DFT results

Q: What does r2SCAN-L give for CoLiSiZr in No. 216?
A: The computed smallest valence-to-conduction band gap at the same k-point is 1.795 eV.

Task: estimate the PET-OMAD-S (machine-learned potential) result for Al5AuMoNb in No. 25.
Answer: volume per atom 15.4 A^3/atom

Q: What does PBEsol give for Cd3Mg2S3Se2 in No. 44?
A: The harmonic mean of the directional hole effective masses is 0.431 m0.

Q: What does N12 give for Co3Ge2Pt in No. 187?
A: The magnetic moment is 0.21 μB per atom.

Q: What does SG4 give for Al2Ru in No. 139?
A: The volume per atom is 13.7 A^3/atom.

Task: estimate the MVS result for MgO3Sn2 in No. 31 ((001) biaxial strain, ε = +2%).
Answer: electron effective mass 0.43 m0

Task: estimate the r2SCAN result for Nb2NiRu5 in No. 47.
Answer: volume per atom 14.1 A^3/atom

Q: What does r2SCAN give for CoF6HgMn in No. 102?
A: The largest local magnetic moment (spin contribution) is 4.630 Bohr magnetons.

Task: estimate the PBEsol result for Hf2InMn in No. 123.
Answer: lowest Γ-point phonon frequency excluding acoustic modes (imaginary reported as negative) 70.62 cm^-1

Task: estimate the AM05 result for cubic CaO3Si perovskite in No. 221 ((001) biaxial strain, ε = -1.5%).
Answer: strain energy 5.450 meV per atom and avg. in-plane stress (+ = tension) -6.422 GPa

Q: What does PBEsol+DMFT give for NiO4P in No. 109?
A: The largest paramagnetic-state d-shell local moment at long times is 0.888 Bohr magnetons and the largest instantaneous d-shell magnetic moment is 1.365 Bohr magnetons.

Experimentally, O3PbV (P4mm) has a volume of 13.53 Å³/atom (300 K, diffraction).
Q: What does r2SCAN give for O3PbV in No. 11 (in the ferromagnetic phase)?
A: The volume per atom is 14.8 A^3/atom.

Task: estimate the PBEsol result for Cs4Pd2SeTe3 in No. 12 (Cm-type order, 0% pairs of dissimilar atoms).
Answer: volume per atom 35.2 A^3/atom

Q: What does rev-vdW-DF2 give for HfO3 in No. 63 (remark: doubtful)?
A: The harmonic mean of the directional hole effective masses is 3.332 m0.

Task: estimate the PET-MAD-S 1.6+D3(BJ) (machine-learned potential) result for wurtzite SeZn in No. 186 (uniaxial [1-100] strain of -2.25%, laterally clamped).
Answer: strain energy 3.760 meV per atom and σ_uniaxial (tensile > 0) -2.423 GPa

Task: estimate the PBEsol result for WVSiGe3 in C2.
Answer: volume per atom 14.4 A^3/atom